Calculated properties

Crystal	Space group	Case	Functional	Remark	Result	measured
In7GaSe8	-	sheet	r2SCAN	doubtful	E_vac − E_VBM 6.22 eV	-
GaO	Immm	-	HSE06	-	E_form -1.59 eV/atom	-
monoclinic Ga₂InTe₃	Cm	ultrathin sheet, 1 layer	HSEsol+SOC	-	E_vac − E_VBM 5.38 eV	-
monoclinic Te₃SeO₈	C2	-	PBEsol	-	elastic Debye temperature θ_D 279.8 K	-
orthorhombic Fe₄Sr₄O₁₁	Cmmm	-	HSEsol	not the ground state	density of states N(E) averaged over approximately E_F ± 0.4 eV 0.003 states/eV per atom; largest single-site spin moment (m_max) 4.060 Bohr magnetons	ordered moment = 3.55 μB (orthorhombic oxygen-vacancy-ordered perovskite, powder, for Fe, neutron diffraction)
Ta3WC3	R3m	(11-20) surface, 7.7 Å film	r2SCAN	-	density of states N(E) averaged over approximately E_F ± 0.2 eV 0.506 states/eV per atom	-
monoclinic CrSrF₅	C2/c	-	r2SCAN+rVV10	-	largest single-site spin moment (m_max) 2.514 Bohr magnetons	-
NiAs-type aluminium phosphide	P6₃/mmc	silicon replacing phosphorus, 2.78% Si	HSE06	-	density of states N(E) averaged over approximately E_F ± 0.4 eV 0.141 states/eV per atom	-
orthorhombic In₅Sc₃	Cmmm	aluminum replacing indium (site 3 of 3), 1 in 20	HSE12s	-	density of states N(E) averaged over approximately E_F ± 0.4 eV 0.473 states/eV per atom	-
Nb6CuAs2	P-62m	-	PBEsol	-	density of states N(E) averaged over approximately E_F ± 0.4 eV 0.815 states/eV per atom; maximum zone-centre vibrational frequency of the computational cell 299.6 cm⁻¹	-
tetragonal Al₄NiCo₃	P4/mmm	-	LDA	-	density of states N(E) averaged over approximately E_F ± 0.4 eV 0.504 states/eV per atom; largest single-site spin moment (m_max) 0.000 Bohr magnetons	-
(112̄0)-oriented hexagonal AlCo₃ surface	P6̄m2	7.7 Å film	PBEsol	-	workfunction 4.32 eV	-
tetragonal GaCoFe₄	P4/mmm	-	r2SCAN	-	total magnetic moment per atom 2.04 μB/atom	-
V3Pd5	Cmmm	neutral Pd-on-V antisite (next to 8 Pd and 4 V), 32-atom cell, V-rich	r2SCAN	doubtful: the cells may be in different spin or electronic states, so their differences needn't come from the stated change	energy of formation -0.79 eV	-
EuHBr	P4/nmm	Se substituting for Br, 1 in 8	PBEsol	-	substitution energy 0.17 eV	-
hexagonal Al₆CuLi₃Ni₂Zr₆	P6̄	-	MACE-MPA-0 (machine-learned potential)	-	bulk modulus B_0 102 GPa	-
cubic In₂Y₆CO	Fm3̄m	neutral carbon self-interstitial, 30-atom cell	r2SCAN	-	density of states N(E) averaged over approximately E_F ± 0.4 eV 0.389 states/eV per atom	-
orthorhombic Au₂Cu₃Pd₃	Cmmm	-	OFR2	doubtful: it includes the strain energy of another functional's geometry	mixing energy relative to Pd₃Cu₅ and Pd₃Au₅ in the Cmmm structure -12.48 meV/atom	-
(101)-oriented tetragonal CuRh₅ surface	P4/mmm	10.4 Å film	HSE06	-	workfunction 4.64 eV	-
monoclinic Hf₅C₃Sn₂	C2/m	silicon replacing carbon (site 2 of 2), 1 in 9	PBEsol	-	density of states N(E) averaged over approximately E_F ± 0.4 eV 0.283 states/eV per atom	-
IrRhZn4Si2	P-6m2	(11-20) surface, 4.0 Å film	PET-MAD-S 1.6 (machine-learned potential)	-	surface energy σ 1.52 J/m^2	-
(010)-oriented monoclinic VTi₃C₂N₂ surface	C2/m	7.5 Å film	mBEEF	doubtful: the average over energy may be far from the value at the Fermi level itself, and can even change the other way	density of states N(E) averaged over approximately E_F ± 0.2 eV 0.469 states/eV per atom	-
wolframite-type zinc molybdate	-	iridium replacing zinc, 1 in 4	BEEF-vdW	-	computed largest energy gap near the Fermi level 0.910 eV; computed highest occupied to lowest unoccupied eigenvalue gap 0.000 eV	undoped ZnMoO4 (wolframite, P2/c): band gap = 3.22 eV
C15 Cr₂Hf	-	neutral chromium vacancy, 24-atom cell, Hf-rich	AM05	doubtful: it includes the strain energy of another functional's geometry	energy of formation 3.73 eV	-
trigonal WZrC₂	P3	vanadium replacing zirconium (6-fold site), 1 in 9	HSE06	doubtful: it includes the strain energy of another functional's geometry	substitution energy 0.56 eV	-
trigonal Mo₃S₅Se	P3m1	nitrogen replacing sulfur (site 2 of 5), 1 in 20	SCAN	-	computed highest occupied to lowest unoccupied eigenvalue gap 0.000 eV	-
MoNi3	P63/mmc	Re substituting for Mo, 1 in 6	r2SCAN	-	substitution energy 0.44 eV	-
Hf2Ta2AlC3	P63/mmc	-	HSE06	-	density of states N(E) averaged over approximately E_F ± 0.4 eV 0.213 states/eV per atom; arithmetic mean of the Voigt and Reuss shear moduli 170.6 GPa; polycrystalline Young's modulus (Hill) 407.3 GPa; C11 459.8 GPa; C12 105.4 GPa; C13 116.8 GPa	-
NbFeP	Pnma	(010) surface, 5.3 Å film	r2SCAN	-	density of states N(E) averaged over approximately E_F ± 0.2 eV 0.774 states/eV per atom; spin polarization near the Fermi level 0.39 %; largest single-site spin moment (m_max) 2.035 Bohr magnetons	-
(001)-oriented monoclinic MoTiSi₄ surface	C2/m	7.1 Å film	PBEsol	-	computed band gap E_g 0.00 eV	-
Cs2SCl4Br2	I4/mmm	(100) surface, 11.1 Å film	TASK	-	electron affinity 3.81 eV	-
(010)-oriented orthorhombic ordered In₀.₅Ga₀.₅As surface	Pmc2₁	7.2 Å film	r2SCAN+D3(BJ)	-	electron affinity 3.75 eV	-